{"compound": "Cs2O9Zr4", "space_group": "No. 166", "system": "(0001) surface", "method": "r²SCAN+rVV10", "ionization potential [eV]": 4.13}
{"compound": "Cs4GeI12Mg3", "space_group": "No. 166", "system": "(01-12) surface", "method": "r²SCAN+rVV10", "ionization potential [eV]": 5.64}
{"compound": "AlInO3", "space_group": "No. 62", "system": "(100) surface", "method": "r²SCAN", "ionization potential [eV]": 7.60}
{"compound": "GeIn4S4", "space_group": "No. 205", "system": "(111) surface", "method": "r²SCAN", "ionization potential [eV]": 5.65}
{"compound": "ordered MgSe0.5S0.5", "space_group": "No. 62", "system": "(001) surface", "method": "r²SCAN", "ionization potential [eV]": 5.97}
{"compound": "B5C2N5", "space_group": "No. 13", "system": "(001) surface", "method": "r²SCAN", "ionization potential [eV]": 4.66}
{"compound": "As6CdHfO24Sc4", "space_group": "No. 44", "system": "(100) surface", "method": "r²SCAN", "ionization potential [eV]": 7.63}
{"compound": "Mn3V2O8", "space_group": "P4332", "system": "(210) surface", "method": "r²SCAN+U", "ionization potential [eV]": 6.57}
{"compound": "TlW2O6F", "space_group": "C2", "system": "(001) surface", "method": "r²SCAN+rVV10", "ionization potential [eV]": 6.57}
{"compound": "caesium silver bismuth chloride double perovskite", "system": "(111) surface", "method": "r²SCAN", "ionization potential [eV]": 5.76, "observed": "Cs2AgBiCl6 (Fm-3m): ionisation energy = 6 eV (film, UPS)"}
{"compound": "magnesium gallium selenide (MgGa2Se4)", "space_group": "No. 166", "system": "(0001) surface", "method": "r²SCAN+rVV10", "ionization potential [eV]": 5.28}
{"compound": "TiO2-II", "space_group": "Pbcn", "system": "(111) surface", "method": "r²SCAN", "ionization potential [eV]": 7.54, "observed": "TiO2 (anatase, I41/amd): ionisation energy = 7.3 eV (valence band maximum relative to vacuum)"}
{"compound": "BaCu2O2", "space_group": "No. 141", "system": "(100) surface", "method": "r²SCAN+rVV10", "ionization potential [eV]": 3.45}
{"compound": "Li4O12Ti5", "space_group": "No. 15", "system": "(001) surface", "method": "r²SCAN", "ionization potential [eV]": 6.84}
{"compound": "ordered Ge0.125Si0.875", "space_group": "No. 121", "system": "(100) surface", "method": "r²SCAN+rVV10", "ionization potential [eV]": 5.20}
{"compound": "As3Ga5S3", "space_group": "No. 33", "system": "(010) surface", "method": "r²SCAN+rVV10", "ionization potential [eV]": 5.92}